Simulation summary

crystal  space group  theory  calculated band-gap energy [eV]  measured
RbZn4P3  P4/mmm  DD-r2SCANH with spin-orbit coupling  1.08  -
FeTeSe  P213, cubic  HSE06 hybrid DFT  0.29  -
alpha-GaO(OH)  Pnma  DD-r2SCANH with spin-orbit coupling  7.09  GaO(OH) (Pnma): band gap 4.9 eV (nanostructure, UV-vis absorption)
Ag8In7ZrTe8Se8  C2, monoclinic  HSE06 hybrid DFT  0.00  -